DFT results

| Crystal | Space group | System | Method | Remark | Result | expt. |
|---|---|---|---|---|---|---|
| TiTlAuAg<sub>2</sub>Se<sub>4</sub> | No. 111 | in the Ag<sub>2</sub>AuTlTiS<sub>4</sub> lattice | MACE-MPA-0 (machine-learned potential) | without LO-TO splitting | maximum zone-center phonon frequency (no LO-TO splitting) 283 1/cm | - |
| AgGeSiAsP<sub>2</sub> | No. 1 | - | DFT (r2SCAN) | - | heat of formation -0.1 eV atom⁻¹ | - |
| Hg2Zn6S5Se3 | P3m1 | - | DFT (r2SCAN) | - | mass per unit volume 5.562 g/cm³; average nearest-neighbor distance 2.393 Å; a 3.953 Å; c 26.27 Å; average nearest-neighbor distance at the 4-coordinate Hg site 2.584 Å | - |
| zincblende SiGe | - | +1.5% axial strain in the [110] direction | GFN1-xTB (tight binding) | without LO-TO splitting | maximum zone-center phonon frequency (no LO-TO splitting) 333 1/cm | Si0.5Ge0.5 (diamond-type random alloy, Fd-3m): highest zone-centre phonon 490 cm⁻¹ (film, 300 K, Raman scattering) |
| Zn<sub>3</sub>HgCdTe<sub>5</sub> | No. 44 | - | Stillinger-Weber (force field) | - | G<sub>VRH</sub> 18.66 GPa; Young's modulus (Voigt–Reuss–Hill average) 49.59 GPa; Hill-averaged Poisson ratio 0.329; polycrystalline longitudinal elastic wave velocity v<sub>l</sub> 3.419 km s⁻¹; polycrystalline shear wave velocity 1.728 km s⁻¹; θ<sub>D</sub>^el 184.6 K | - |
| CuAu2AsTe4 | I-42m | - | TM | - | near-Fermi-level density of states (DOS, window half-width ≈ 0.2 eV) 0.457 states/eV per atom | - |
| Mg5S3Te2 | I-4m2 | - | DFT (r2SCAN) | - | orientationally averaged effective hole mass (harmonic average) 0.726 m0 | - |
| Cd<sub>2</sub>AgSc | No. 225 | - | HSEsol | - | atomic volume 19 Å3/atom | - |
| WTiS<sub>2</sub>Te<sub>2</sub> | No. 187 | - | hybrid DFT (HSE06) | doubtful: it includes the strain energy of another functional's geometry | heat of formation -0.7 eV atom⁻¹ | - |
| SrBa<sub>2</sub>B<sub>2</sub>O<sub>6</sub> | No. 166 | - | PET-OMAD-S (machine-learned potential) | - | G<sub>VRH</sub> 34.36 GPa; Young's modulus (Voigt–Reuss–Hill average) 90.21 GPa; single-crystal elastic constant C11 165.6 GPa; single-crystal elastic constant C12 86.15 GPa; single-crystal elastic constant C13 40.86 GPa; single-crystal elastic constant C33 99.38 GPa | - |
| La3AuGa2 | P4/mmm | -2.25% biaxial strain in the (001) plane, other dimensions held | r2SCAN+rVV10 | - | near-Fermi-level density of states (DOS, window half-width ≈ 0.2 eV) 0.825 states/eV per atom; ΔE vs. the undeformed cell 10.77 meV atom⁻¹; avg. in-plane stress (+ = tension) -3.028 GPa | - |
| YHBrI | No. 186 | +2% axial strain in the [0001] direction | HSE06+D3 | - | calculated E<sub>g</sub> 4.1 eV | - |
| Au<sub>2</sub>YAs<sub>2</sub> | No. 164 | - | DFT (r2SCAN) | - | near-Fermi-level density of states (DOS, window half-width ≈ 0.2 eV) 0.285 states/eV per atom; polarization-averaged intraband plasma energy 4.278 eV; free-carrier plasma energy in the ab plane 3.769 eV; ω<sub>p</sub> ∥ c 5.148 eV; ρ × λ (directional average) 20.83 10⁻¹⁶ Ω m²; ρ<sub>0λ</sub> within the basal plane 25.77 10⁻¹⁶ Ω m² | - |
| In4GeS3 | I4/mmm | +2% uniaxial strain along [100], other dimensions held | hybrid DFT (HSE06) | - | near-Fermi-level density of states (DOS, window half-width ≈ 0.2 eV) 0.227 states/eV per atom; ΔE vs. the undeformed cell 2.883 meV atom⁻¹; σ<sub>uniaxial</sub> (tensile > 0) 1.961 GPa | - |
| Al<sub>4</sub>GeHfO<sub>10</sub> | No. 38 | - | PBEsol0+SOC | - | calculated direct band gap 6.775 eV | - |
| ZrHf<sub>3</sub>CN<sub>3</sub> | No. 71 | - | DFT (PBEsol) | - | θ<sub>D</sub>^el 560.3 K | - |